Calculations on Al₆CrHf (P4/mmm, No. 123) (120° magnetic spiral) with PBEsol yield a length of lattice vector a of 3.837 Å, a c of 8.413 Å, a crystal density of 5.261 g/cm3 and a mean nearest-neighbour distance of 2.712 Å.
With PBEsol, we obtain for Ag₈V (I4/mmm, No. 139) (↑↓↑↓ spin stacking of (001) planes) a length of lattice vector a of 8.558 Å, a c of 4.070 Å, a crystal density of 10.18 g/cm3 and a mean nearest-neighbour distance of 2.836 Å.
Calculations on AgGaGeSe₄ (I4̄, No. 82) with PBEsol yield a length of lattice vector a of 5.681 Å, a c of 10.59 Å, a crystal density of 5.498 g/cm3 and a mean nearest-neighbour distance of 2.429 Å. When AgGaGeSe4 (tetragonal, I-42d) is measured, the density is 5.389 g/cm³ (calculated from X-ray cell).
Calculations on P₂PbPd₇ (I4/mmm, No. 139) (-2.4% biaxial strain parallel to (001)) with r2SCAN yield a length of lattice vector a of 3.904 Å, a c of 20.49 Å, a crystal density of 10.79 g/cm3, a mean nearest-neighbour distance of 2.472 Å, a shortest Pb–neighbor distance in the first coordination shell of 2.761 Å and a maximum distance from Pb to its first-shell neighbors of 2.976 Å.
With HSE06, we obtain for silica (SiO₂) (P1, No. 1) (-1% [100] uniaxial strain) a length of lattice vector a of 4.876 Å, a unit cell dimension b of 7.110 Å, a c of 7.111 Å, a crystal density of 1.953 g/cm3, a mean nearest-neighbour distance of 1.610 Å and a shortest Si–neighbor distance in the first coordination shell of 1.600 Å. In experiments on unstrained SiO2 (α-tridymite, triclinic (pseudo-orthorhombic), P1), the density is 2.281 g/cm³.
Calculations on CMg₂NTi₄ (P3̄m1, No. 164) (-3% [0001] uniaxial strain) with r2SCAN yield a length of lattice vector a of 3.086 Å, a c of 14.25 Å, a crystal density of 3.759 g/cm3, a mean nearest-neighbour distance of 2.327 Å, a shortest N–neighbor distance in the first coordination shell of 2.083 Å and a maximum distance from N to its first-shell neighbors of 2.083 Å.
With r2SCAN, we obtain for RuSc₆Se₂ (P6̄2m, No. 189) a length of lattice vector a of 7.448 Å, a c of 3.768 Å, a crystal density of 4.851 g/cm3, a mean nearest-neighbour distance of 2.792 Å, a shortest Ru–neighbor distance in the first coordination shell of 2.635 Å and a maximum distance from Ru to its first-shell neighbors of 2.635 Å.
Calculations on Pt₃Rb₂S₄ (Fmmm, No. 69) with PBEsol yield a length of lattice vector a of 6.382 Å, a unit cell dimension b of 10.85 Å, a c of 12.83 Å, a crystal density of 6.613 g/cm3, a mean nearest-neighbour distance of 2.603 Å and a shortest Rb–neighbor distance in the first coordination shell of 3.516 Å. Experimentally, Pt3Rb2S4 (Fmmm) has a = 6.39, b = 10.84, c = 13.3 Å (diffraction, on the paper's own axes).
Calculations on Pb2CdSSe2 (I4mm) (+1.6% biaxial strain in the (001) plane) with r2SCAN yield a length of lattice vector a of 4.315 Å, a c of 17.59 Å, a crystal density of 7.271 g/cm3, a mean nearest-neighbour distance of 2.770 Å, a shortest Pb–neighbor distance in the first coordination shell of 2.856 Å and a maximum distance from Pb to its first-shell neighbors of 3.258 Å.
With PBEsol, we obtain for SiSnZr₃ (Cmmm, No. 65) a length of lattice vector a of 10.41 Å, a unit cell dimension b of 10.44 Å, a c of 3.698 Å, a crystal density of 6.948 g/cm3 and a mean nearest-neighbour distance of 2.741 Å.
Calculations on PbSnS2 (Amm2) with r²SCAN+rVV10 yield a length of lattice vector a of 4.146 Å, a unit cell dimension b of 4.102 Å, a c of 11.64 Å, a crystal density of 6.544 g/cm3, a mean nearest-neighbour distance of 2.636 Å and a shortest Sn–neighbor distance in the first coordination shell of 2.523 Å. Experimentally, PbSnS2 (teallite, GeS type, Pnma) has a density of 6.501 g/cm³ (298 K, X-ray diffraction).
With r2SCAN, we obtain for AlOSc₃ (Pm3̄m, No. 221) (+1.5% biaxial strain parallel to (111)) a length of lattice vector a of 4.413 Å, a crystal density of 3.438 g/cm3, a mean nearest-neighbour distance of 2.384 Å, a shortest O–neighbor distance in the first coordination shell of 2.206 Å, a maximum distance from O to its first-shell neighbors of 2.206 Å and a lattice strain Δd/d0 of the (111) planes of -0.831 %.